Simulation summary

Crystal	Symmetry	System	Functional	Remark	Result	measured
1T-NiLi2O2	-	parallel (FM) spin order	GGA-PBEsol	-	lattice parameter a 3.104 Å; lattice constant c 4.932 Å; calculated density 4.220 g/cm3; mean NN distance 1.935 Å	NiLi2O2 (P-3m1): a = 3.095, c = 5.07 Å (powder neutron diffraction)
Ti3Mo2Al	P4/mmm	at 4 GPa	GGA-PBEsol	-	average volume per atom 15.2 Å^3/atom	-
C10H8Br2F2Sb2Ni	P-1	-	HSE	-	highest spin magnetic moment among all atomic sites 1.361 Bohr magnetons	-
Ca3Sc3Si2TaO14	P321	-	SCAN+rVV10	doubtful: it includes the strain energy of another functional's geometry	formation energy from the elements -3.52 eV atom⁻¹	-
Ca2CrO3I	P4/nmm	-	LDA	-	total magnetic moment per atom 0.43 μ_B/atom	-
BiSnAu2	R-3m	-	GGA-PBEsol	-	density of states N(E) averaged over approximately E_F ± 0.2 eV 0.421 states/eV per atom; average Fermi velocity 10.58 10⁵ m/s; ΔE (vs. Cm phase) 55.50 meV atom⁻¹	-
Pt2GeSn	Fdd2	-	HSE	-	formation energy from the elements -0.61 eV atom⁻¹	-
TiFe3Bi3CaO12	R3	keeping the SrBi3Fe3TiO12 lattice	GGA-PBEsol	-	density of states N(E) averaged over approximately E_F ± 0.4 eV 0.327 states/eV per atom; spin polarisation near the Fermi level -94.19 %; highest spin magnetic moment among all atomic sites 3.637 Bohr magnetons	-
CsInSe3	Cc	-	HSE	-	formation energy from the elements -0.85 eV atom⁻¹	-
Y3Lu3Ta2O14	C2	+3.6% shear strain between [010] and [001]	r2SCAN+rVV10	-	direction-averaged hole mass m_h (harmonic mean) 1.800 mₑ	-
BiSb3S2Se2Te2	Cm	-	B3LYP	-	computed VBM–CBM gap 0.47 eV	-
Mn4WTi5	P4/mmm	-	MACE-MPA-0 (machine-learned potential)	-	c44 42.60 GPa; Poisson's ratio (Voigt–Reuss–Hill average) 0.359; longitudinal sound speed in the polycrystalline material 5.488 km/s; aggregate shear-wave velocity V_S 2.571 km/s; Debye temperature (elastic) 359.1 K	-
VZrN2	P3m1	+1% isotropic strain within the (0001) plane	r²SCAN	-	average volume per atom 10.5 Å^3/atom	-
Ta2SrPb3Se9	P-3m1	-	HSE	-	calculated density 6.264 g/cm3; mean NN distance 2.667 Å; lattice parameter a 7.183 Å; lattice constant c 10.57 Å; first-shell ⟨d⟩ at the Se site 2.609 Å	-
alpha-CdP2	-	under 3 GPa	vdW-DF-cx	-	CBM effective mass 0.48 mₑ	-
Ti3HfC2N2	Pmmm	-	MACE-MPA-0 (machine-learned potential)	-	K_0 280 GPa	-
SnRh6Ti3Ge2	Immm	-	vdW-DF3-opt1	-	density of states N(E) averaged over approximately E_F ± 0.4 eV 0.555 states/eV per atom	-
C6H7IO3	P1	-	r²SCAN	doubtful: it includes the strain energy of another functional's geometry	formation energy from the elements -0.24 eV atom⁻¹	-
RuUSb2	P4/nmm	-	r²SCAN	doubtful	softest optical mode frequency at q = 0 (negative if unstable) 67.92 cm⁻¹	-
TaFePb2O6	Pmm2	+1% uniaxial deformation along [001]	HSE	not the ground state	highest spin magnetic moment among all atomic sites 4.216 Bohr magnetons	unstrained TaFePb2O6 (alloy, R3m): ordered moment = 3.08 μB (for Fe, 10 K, neutron powder diffraction)
brannerite-type ZnV2O6	C2/m	+2% uniaxial strain along [001]	vdW-DF-cx	doubtful	CBM effective mass 1.86 mₑ	-
Na2SO3	P2_1/c	-	SevenNet-0 (machine-learned potential)	-	K_0 31 GPa	-
PtW8	I4/mmm	under 4 GPa	r²SCAN	-	density of states N(E) averaged over approximately E_F ± 0.2 eV 0.732 states/eV per atom	-
Te2BiAsCl2	Cm	-	r2SCAN+D3(BJ)	-	K_0 23 GPa	-